DFT results

At the PET-MAD-S 1.6 (machine-learned potential) level, ordered Ta₀.₅Nb₀.₅As₀.₅P₀.₅ (space group Imm2) ((100) plane strained biaxially by -2.4%) shows an energy relative to the unstrained cell of 17.91 meV/atom and a mean in-plane stress, positive in tension of -7.350 GPa. At the optB86b-vdW level, Pb (space group Im-3m) (remark: doubtful) shows an energy relative to the fcc structure of 22.22 meV/atom. According to DFT (LDA), GeS (space group R3m) ((0001) plane strained biaxially by -3%) has an energy relative to the unstrained cell of 14.72 meV/atom and a mean in-plane stress, positive in tension of -4.078 GPa. According to PET-OMat-S (machine-learned potential), a free-standing 2D crystal of MoSe₂ (uniaxial strain of +1.2% in the sheet plane, transverse to the shortest primitive vector) has a lowest optical phonon at the zone centre (negative if imaginary) of 161.3 cm⁻¹. At the r2SCAN+SOC level, orthorhombic La₂Ti₂O₇ (space group Cmc2₁) (+2.4% shear deformation between [010] and [100]) (remark: doubtful) shows a hole mass (harmonic mean over directions) of 3.537 m_e. At the DFT-PBE level, half-Heusler HfPtGe shows a computed smallest direct gap of 1.077 eV. According to GFN1-xTB (tight binding), CoNiSi₄ (space group R3̄m) ((0001) plane strained biaxially by -1.6%) has an energy relative to the unstrained cell of 4.781 meV/atom and a mean in-plane stress, positive in tension of -3.131 GPa. At the DFT-PBEsol level, ScGe2TaO6 (space group Fm-3m) shows a computed band gap of 1.63 eV. According to DFT-PBE, Ba₂NiMoSe₆ (space group Fm3̄m) (at 3 GPa) has a density of states within about 0.2 eV of the Fermi level of 0.748 states/eV per atom. At the SevenNet-l3i5 (machine-learned potential) level, Hf₂Nb₂TiC₅ (space group R3m) shows a volume of 11.6 Å³ per atom. According to HSE06@PBE, Ge₂Bi₂Te₅ (space group Cm) ((010) plane strained biaxially by +2%) has a computed smallest direct gap of 0.629 eV. At the DFT-PBEsol level, ordered Si₀.₂₅Ge₀.₇₅ (space group P3m1) shows a computed band gap of 0.16 eV. At the r2SCAN+rVV10 level, MgZnNBr (space group R3m) (at 1 GPa) shows a volume of 14.7 Å³ per atom. According to DFT-PBEsol, ordered ReS₀.₅SeTe₀.₅ (space group P3m1) has a computed band gap of 0.00 eV. Measurements on Cs2SnI6 (Fm-3m) find a volume of 43.67 Å³/atom (293 K, diffraction). According to DFT-PBE, Cs2SnI6 (space group Fm-3m) has a volume of 48.6 Å³ per atom. According to DFT-PBEsol, Cs₂SeBr₆ (space group Fm3̄m) has a lowest optical phonon at the zone centre (negative if imaginary) of 37.94 cm⁻¹, a mean electronic relative permittivity of 4.501, a long-wavelength refractive index (mean over directions) of 2.122 and a birefringence (extraordinary less ordinary index) of 0.000. According to revPBE+D3, Mg3Cd4HgSe8 (space group Pm) (-2% biaxial strain in the (010) plane) has a volume of 27.0 Å³ per atom. Measurements on Y2Ru2O7 (Fd-3m) find an ordered moment of 1.36 μB (cubic pyrochlore, for Ru, neutron powder diffraction). At the revPBE level, Y₂Ru₂O₇ pyrochlore shows a density of states within about 0.4 eV of the Fermi level of 0.647 states/eV per atom, a spin polarisation near the Fermi level of -17.38 % and a largest spin moment on one atom of 0.308 μB. At the DFT (LDA) level, Ga₅AlN₆ (space group R3) (remark: doubtful: it includes the strain energy of another functional's geometry) shows a formation energy of -1.12 eV per atom. At the DFT-PBEsol level, BC2N (space group P2221) (+1% uniaxial strain along [001]) shows a lattice constant a of 3.576 Å, a lattice constant b of 3.628 Å, a lattice constant c of 3.623 Å, a density of 3.450 g/cm³, a mean distance to the nearest neighbour of 1.551 Å and a shortest distance from B to its first shell of neighbours of 1.575 Å. At the r2SCAN+D3(BJ) level, ordered InTe₀.₅Se₀.₂₅S₀.₂₅ (space group P3m1) (remark: doubtful: it includes the strain energy of another functional's geometry) shows a formation energy of -0.55 eV per atom. Experiment gives BaTiO3 (P4mm) an electron mass of 6.5 m_e. According to TPSS, cubic BaTiO3 (space group Pm-3m) has a mean electron effective mass of 0.59 electron masses. At the PET-OMAD-S (machine-learned potential) level, ordered HgS₀.₅Se₀.₅ (space group P3m1) shows a lowest optical phonon at the zone centre (negative if imaginary) of 20.39 cm⁻¹. At the rSCAN level, Ba₂SrTi₃O₉ (space group Cm) ((001) plane strained biaxially by +1%) shows a computed smallest direct gap of 2.818 eV. At the MS2 level, GeSi₂C₂ (space group R3m) shows a density of states within about 0.2 eV of the Fermi level of 0.122 states/eV per atom. According to DFT-PBEsol, ordered Mg₀.₅Zn₀.₅HfO₃ (space group R3) has a mean electron effective mass of 0.42 electron masses. At the DFT-PBEsol level, ordered GeS₀.₅Te₀.₅ (space group Pm) (+3% shear deformation between [001] and [010]) shows a mean distance to the nearest neighbour of 2.551 Å, a shortest distance from S to its first shell of neighbours of 2.428 Å and a longest distance from S to its first shell of neighbours of 2.562 Å. At the DFT-PBEsol level, Mg₃CdZn₂S₆ (space group P3m1) shows a static dielectric constant of 8.0. At the WC level, SrIr2 (space group Fd-3m) shows a density of states within about 0.2 eV of the Fermi level of 1.022 states/eV per atom. At the DFT (LDA) level, LuCu₄Al₈ (space group I4/mmm) ((001) plane strained biaxially by +1%) shows a density of states within about 0.4 eV of the Fermi level of 0.274 states/eV per atom. At the DFT-PBEsol level, ordered Sn₀.₅Ge₂.₅N₄ (space group R3̄m) (+2% strain applied along the [11̄00] axis) shows a mean electron effective mass of 0.13 electron masses. According to DFT (LDA), CdI2-type SnSe₂ ((0001) plane strained biaxially by +2%) has an energy relative to the unstrained cell of 6.541 meV/atom and a mean in-plane stress, positive in tension of 2.014 GPa.